Calculated properties

wolframite-type ScTaO4 by MACE-MPA-0 (machine-learned potential) → V/N 12.0 Å³ per atom
Mo3Rh (Pm-3n, #223) by DFT (PBEsol) → V/N 15.0 Å³ per atom
Sn2Pb2GeSTe4 (Imm2, #44) by DFT (PBEsol) → V/N 30.2 Å³ per atom
Sr2AuN (P21/m, #11) by DFT (PBEsol) → V/N 22.7 Å³ per atom [lab value: Sr2AuN (Cmcm): volume 23.61 Å³/atom (diffraction)]
Ba2Cu2Cr2Te5S (Pm, #6) by SevenNet-0 (machine-learned potential) → V/N 27.5 Å³ per atom
MnFeS3 (P21/m, #11) by DFT (PBEsol) → V/N 14.1 Å³ per atom
RhPt8Pd2 (C2/m, #12) by SevenNet-l3i5 (machine-learned potential) → V/N 15.5 Å³ per atom
Sr2Mg6Sn3 (P-62m, #189) by r2SCAN meta-GGA → V/N 28.2 Å³ per atom
ordered ZnS0.75Te0.25 (I-42m, #121) by Stillinger-Weber (force field) → V/N 22.1 Å³ per atom
CsKSiF6 (F-43m, #216) by r2SCAN meta-GGA → V/N 17.7 Å³ per atom
Pt2Cu13 (P-1, #2) by PET-OMAD-S (machine-learned potential) → V/N 11.9 Å³ per atom
La2Ir2Al2Ga (C2/m) by r2SCAN meta-GGA → V/N 20.9 Å³ per atom
Nb3VAs4Te4 (C2, #5) by r2SCAN meta-GGA → V/N 21.3 Å³ per atom
SnGeBi4Se8 (Cm, #8) by r2SCAN+D3(BJ) → V/N 28.0 Å³ per atom
Hf5S7Se3 (Cm) by r2SCAN+D3(BJ) → V/N 23.3 Å³ per atom
Hf8Si (I4/mmm) by DFT (PBEsol) → V/N 20.3 Å³ per atom
YBiS (P4/nmm, #129) by HSE06 hybrid DFT → V/N 25.3 Å³ per atom
KNbO3 (Pm-3m, #221) by DFT (PBEsol) → V/N 12.6 Å³ per atom [lab value: KNbO3 (P4mm): volume 12.98 Å³/atom (diffraction)]
KNi2TeSe (Cmcm, #63) by SevenNet-0 (machine-learned potential) → V/N 23.0 Å³ per atom
RbKLiAs (P21/m, #11) by r2SCAN meta-GGA → V/N 31.9 Å³ per atom
Ti2ZnGe3 (Amm2, #38) by r2SCAN+D3(BJ) → V/N 15.4 Å³ per atom
AgNi2Pd2Sn (Imm2) by PET-OMat-S (machine-learned potential) → V/N 15.6 Å³ per atom
AuAg2Sn (I-4m2, #119) by r2SCAN meta-GGA → V/N 18.9 Å³ per atom
RbLaSe2 (R-3m, #166) by HSE06 hybrid DFT → V/N 34.3 Å³ per atom [lab value: volume 33.60 Å³/atom (153 K, diffraction)]
Hf2RuZn (P4/mmm, #123) by PET-MAD-S 1.6 (machine-learned potential) → V/N 17.4 Å³ per atom
K2NaLiPbO4 (Cm, #8) by DFT (PBEsol) → V/N 15.2 Å³ per atom
EuH2 (Pnma, #62) by MACE-MPA-0+D3(BJ) (machine-learned potential) → V/N 12.9 Å³ per atom [lab value: volume 14.20 Å³/atom (diffraction)]
Ca2Bi2O7 (Imma) by r2SCAN meta-GGA → V/N 14.2 Å³ per atom
Sn2Ge2STe3 (Cm, #8) by DFT (PBEsol) → V/N 26.6 Å³ per atom
Nb4Co5NiAl2 (Amm2, #38) by MACE-MPA-0 (machine-learned potential) → V/N 13.2 Å³ per atom
La2Cu8AlIn (Immm, #71) by r2SCAN meta-GGA → V/N 16.8 Å³ per atom
Ca4Mg6ZnIn3 (P1, #1) by PET-MAD-S 1.6 (machine-learned potential) → V/N 26.4 Å³ per atom